DFT results

According to LDA, a (1 0 0)-oriented ordered InAs₀.₈Sb₀.₂ surface (space group I4̄m2, tetragonal) (8.8 Å thick film) (remark: doubtful: it includes the strain energy of another functional's geometry) has a surface energy per unit area of 0.61 J/m2.

At the PBE0 level, Zn₃Be₂Se₂Te₃ (space group Cm, monoclinic) shows a calculated largest gap near E_F of 2.549 eV and a calculated energy of the lowest unoccupied state relative to the highest occupied state of 2.549 eV.

According to PBE+D3, a (1 0 0)-oriented cotunnite-type calcium dihydride surface (space group Pnma, orthorhombic) (14.8 Å thick film) has an electron affinity χ of 2.41 eV.

At the PBE level, NiCoGeSi (space group P2₁/m, monoclinic) shows an a-axis lattice constant of 5.248 Å, a unit cell dimension b of 3.277 Å, a c of 5.947 Å, a theoretical density of 7.090 g/cm³, an average distance from each atom to its closest neighbor of 2.305 Å and a lattice angle β of the conventional cell of 90.44 degrees.

At the r²SCAN level, the (010) surface of Ti2HfCN2 (space group Immm) (4.4 Å film) shows a surface energy per unit area of 1.68 J/m2.

According to PBE, the neutral point defect Mg_Zn in ordered Mg₀.₅Cd₀.₂₅Zn₀.₂₅O (space group Pm, monoclinic) (32-atom host supercell) has an average outward displacement of the defect's nearest neighbors of -0.020 Å and a displacement d_max of the most displaced host atom of 0.035 Å.

At the RPBE level, the point defect Ge_Si (next to 1 Mo, 5 Si and 4 W) in ordered W₀.₇₅Mo₀.₂₅Si₂ (space group Pmmm, orthorhombic) (1 in every 16 substituted) shows an electronic density of states near the Fermi level (within about 0.4 eV) of 0.142 states/eV per atom.

According to PBE0@PBE, a (0 0 1)-oriented α-cristobalite silicon(IV) oxide surface (space group P4₁2₁2, tetragonal) (8.9 Å thick film) has a valence band maximum below the vacuum level of 9.81 eV. Experiment gives SiO2 (amorphous) an ionisation energy of 9.4 eV.

At the r²SCAN level, the neutral point defect Pt_Co (next to 8 Al, 1 Co and 1 Rh) in Al₁₀Co₃PtRh (space group Pm, monoclinic) (30-atom host supercell) shows an electronic density of states near the Fermi level (within about 0.4 eV) of 0.365 states/eV per atom.

At the rev-vdW-DF2 level, the point defect Cr_Mo in MoHfSe₃Te (space group P3m1, trigonal) (1 in every 4 substituted) (remark: doubtful) shows an a-axis lattice constant of 3.471 Å, a c of 13.38 Å, a ⟨d⟩ from the doped site to its 6 NNs of 2.508 Å and a relative change in volume per atom of -0.874 %.

At the PBEsol level, the point defect Bi_Te in In₂CTe (space group R3m, rhombohedral) (1 in every 7 substituted) shows an electronic density of states near the Fermi level (within about 0.4 eV) of 0.133 states/eV per atom.

At the AM05 level, AlMoB MAB phase shows an electronic density of states near the Fermi level (within about 0.4 eV) of 0.235 states/eV per atom.

According to PBE, a (0 1 0)-oriented ordered Al₀.₇₅Ga₀.₂₅P surface (space group Cm, monoclinic) (3.9 Å thick film) has an electron affinity χ of 3.79 eV.

At the PBEsol level, Ga₂TeSSe (space group Cc, monoclinic) shows a directional harmonic mean hole mass ⟨1/m_h*⟩⁻¹ of 0.310 m₀ and an enthalpy of mixing ΔH_mix from the Cc end members Ga₂S₂Se and Ga₂Te₂Se of 17.43 meV per atom.

According to PET-OMat-S (machine-learned potential), a (0 1 0)-oriented orthorhombic stannous sulfide surface (space group Pnma, orthorhombic) (8.1 Å thick film) has a surface energy per unit area of 0.29 J/m2.

According to EAM (force field), Ni₃Fe₂ (space group C2/m, monoclinic) has a lowest q = 0 optical phonon frequency ν_opt (minus sign if imaginary) of 209.0 cm⁻¹.

At the PET-OMat-S (machine-learned potential) level, Co₂Fe₂Mn (space group C2/m, monoclinic) shows a B_0 of 137 GPa.

At the PET-OMat-S (machine-learned potential) level, CoAgAl2 (space group P4/mmm) shows an elastic constant C44 of 61.70 GPa, a Hill-averaged Poisson ratio of 0.310, a v_L (polycrystal) of 5.297 km/s, a shear sound speed (polycrystalline) of 2.778 km/s and a Debye temperature from elastic constants of 383.1 K.

At the PET-MAD-S 1.6 (machine-learned potential) level, the (110) surface of VB (space group Fm-3m) (10.6 Å film) shows a surface energy per unit area of 3.98 J/m2.

According to HSE06, a film with its surfaces parallel to the (110) planes of indium monobismuthide (around 10 angstroms thick, outermost bismuth swapped out for phosphorus) has an electron affinity χ of 4.67 eV.

At the PBEsol level, the point defect Mg_Cu in AlCuSiSe₄ (space group C2, monoclinic) (1 in every 6 substituted) (remark: doubtful) shows an electronic density of states near the Fermi level (within about 0.4 eV) of 0.254 states/eV per atom.

According to HSE06, the (110) surface of TiS2 (space group I-42d) (5.7 Å film) (remark: doubtful: the cells may differ in a second way, such as a distortion that only some of them made, so their differences needn't come from the stated change) has an electron affinity χ of 5.22 eV.

According to PBEsol, a (1 0 0)-oriented rutile ruthenium oxide surface (8.9 Å thick film) has an electronic density of states near the Fermi level (within about 0.2 eV) of 0.545 states/eV per atom.

According to LDA, a (1 1 0)-oriented CoMnHf₂ surface (space group P4/mmm, tetragonal) (8.8 Å thick film) (remark: doubtful) has a calculated VBM–CBM gap of 0.00 eV.

At the PW91 level, a neutral Si-on-W antisite in WMoGeSi3 (space group P4mm) (24-atom cell) shows an electronic density of states near the Fermi level (within about 0.4 eV) of 0.280 states/eV per atom.

At the PBEsol level, LiSbS₂ (space group C2/c, monoclinic) shows an a-axis lattice constant of 7.588 Å, a unit cell dimension b of 7.593 Å, a c of 6.650 Å, a theoretical density of 4.068 g/cm³, an average distance from each atom to its closest neighbor of 2.629 Å and a lattice angle β of the conventional cell of 124.7 degrees. As measured, LiSbS2 (C2/c) has a = 8.021, b = 7.924, c = 6.699 Å (293 K, powder X-ray diffraction, on the paper's own axes).

At the optB86b-vdW level, the neutral point defect Ga_Al in ordered Sc₀.₄Ga₀.₄Al₀.₂N (space group R3̄m, rhombohedral) (40 atoms per supercell, pure elements as reference) (remark: doubtful: it includes the strain energy of another functional's geometry) shows a formation energy of 2.43 eV.

According to WC, the neutral point defect V_Ga in cubic spinel zinc gallium oxide (28 atoms per supercell, pure elements as reference) (remark: doubtful: it includes the strain energy of another functional's geometry) has a formation energy of 9.30 eV.

According to PBE0@PBE, Mo substituting for Ta in Ta2O5 (space group Cmmm) (1 in 8) has a calculated energy of the lowest unoccupied state relative to the highest occupied state of 2.338 eV, a net spin magnetisation per cell of 1 μ_B and a maximum local spin moment of 0.763 μ_B.

According to PBE+D3, ordered LaAl₀.₂₅Ga₀.₇₅O₃ (space group R3̄, rhombohedral) has an average electron effective mass of 0.54 m₀.

At the PBEsol level, Al₁₁Mn₄ (space group P1̄, triclinic) shows a maximum local spin moment of 0.661 μ_B.

According to PBEsol, a (0 1 0)-oriented GaIn₂AsSb₂ surface (space group Imm2, orthorhombic) (11.4 Å thick film) has a surface energy per unit area of 0.36 J/m2.